First-principles data

NbCoGa2 (P4/mmm) by PBEsol+SOC => N(E) within ~0.2 eV of EF 0.492 states/eV per atom, maximum local spin moment 0.405 Bohr magnetons, maximum absolute site-resolved orbital moment m_orb 0.020 Bohr magnetons
SrHfF6 (R-3m) by PET-MAD-S 1.6+D3(BJ) (machine-learned potential) => lowest zone-center optical phonon frequency (negative if imaginary) -79.57 cm^-1
Ba3Sc2Cu2O5Se2 (I4/mmm) by HSE06 => cell volume per atom 17 Å^3/atom
Yb4AgPt3Sb4 (P-43m) by r²SCAN => density 10.76 g/cm³, mean nearest-neighbor separation 2.852 angstrom, cell length a 6.611 angstrom, mean Pt–neighbor distance (8 nearest neighbors) 2.850 angstrom, mean Ag–neighbor distance (8 nearest neighbors) 2.902 angstrom
InNbO4 (P2/c), +1.5% shear strain between [100] and [010] by GGA-PBEsol => ΔE vs. the undeformed cell 0.491 meV/atom, shear stress component 0.871 GPa
MgLu3O (Pm-3m), (111)-plane biaxial strain: +3%, cell clamped out of plane by r²SCAN (remark: without LO-TO splitting) => highest phonon wavenumber at q = 0 (without LO–TO splitting) 316 cm^-1
SrMgCu2Cd2 (P-3m1) by PET-OMAD-S (machine-learned potential) => lowest zone-center optical phonon frequency (negative if imaginary) 61.10 cm^-1
MgAl2Se4 (I-42m) by DD-r2SCANH => computed band gap 3.8 eV
IrCu3 (Pmmm) by r2SCAN+SOC => N(E) within ~0.2 eV of EF 0.723 states/eV per atom, average vF 3.839 10⁵ m/s
Sc2SiGeSe6 (R3), -4.5% biaxial strain in the (0001) plane by r²SCAN => computed band gap 1.0 eV
Mg3Nb2O8 (C2/m) by MVS => mh* (harmonic average over directions) 2.803 m_e
ordered MgS0.2Se0.8 (Immm) by GGA-PBEsol (remark: without LO-TO splitting) => highest phonon wavenumber at q = 0 (without LO–TO splitting) 312 cm^-1
ordered Cs0.75Rb0.25Br (Cmmm), uniaxial [001] strain of +1% by r²SCAN => cell volume per atom 47 Å^3/atom
LiSr2AgO4 (P4/mmm), -3% uniaxial strain along [001] by AM05 => lowest zone-center optical phonon frequency (negative if imaginary) 114.6 cm^-1
Ba2Al4Si3Sn (P-4m2) by AM05 => formation energy -0.3 eV per atom
Zn4CuGaAs (P4/mmm) by GGA-PBEsol => lowest zone-center optical phonon frequency (negative if imaginary) 71.50 cm^-1
ZrMn2O6 (P-31m) by SevenNet-0 (machine-learned potential) (remark: not the ground state; without LO-TO splitting) => highest phonon wavenumber at q = 0 (without LO–TO splitting) 669 cm^-1
Bi2Si2O7 (C2/m) by HSE06 => cell length a 7.068 angstrom, lattice parameter b 9.350 angstrom, c-axis lattice parameter 4.712 angstrom, density 6.353 g/cm³, mean nearest-neighbor separation 1.748 angstrom, β angle of the conventional unit cell 100.3 degrees
Bi2Te2O7 (C2/m) by GGA-PBEsol (remark: doubtful) => mh* (harmonic average over directions) 1.937 m_e
SrCuTeF (P4/nmm) by GGA-PBEsol (remark: doubtful: two programs disagree under PBEsol; without LO-TO splitting) => highest phonon wavenumber at q = 0 (without LO–TO splitting) 270 cm^-1
Ba2MgSb2 (Cmc21) by r2SCAN+D3(BJ) => cell volume per atom 38 Å^3/atom
Ga2AlNP2 (I-4m2), -3.6% biaxial strain in the (001) plane, other dimensions held by r²SCAN => ΔE vs. the undeformed cell 37.64 meV/atom, average in-plane stress (tensile positive) -10.52 GPa
C (Fd-3m) by HSE06 => computed band gap 5.4 eV [experiment: band gap 5.4 eV (diamond, 300 K)]
CaMnAs (P4/nmm) by HSE06+D3(BJ) => magnetic moment 1.3 μB per atom
LaCu2Ge2 (I4/mmm) by GGA-PBEsol (remark: without LO-TO splitting) => highest phonon wavenumber at q = 0 (without LO–TO splitting) 231 cm^-1
Ag2ZnGa (Cmmm) by BEEF-vdW => vt (polycrystal) 1.101 km s⁻¹, θD from elastic constants 142.9 K
Ba2PbSnO6 (C2/m) by LDA => computed band gap 0.4 eV
SrAl2O4 (Fd-3m) by HSE06 => computed band gap 5.0 eV [experiment: SrAl2O4 (P21): optical gap 6.5 eV (onset of fundamental absorption in VUV spectra)]
Gd2N (R-3m) by HSE06 (remark: without LO-TO splitting) => highest phonon wavenumber at q = 0 (without LO–TO splitting) 364 cm^-1
CaGa4O7 (C2/c) by r²SCAN => mean clamped-ion dielectric constant 3.150, n∞ (orientational average) 1.775
Sc3Sb2Se (Immm) by r2SCAN+SOC => cell volume per atom 24 Å^3/atom
Li3Tl2Br5 (C2/m) by r²SCAN => static εr 15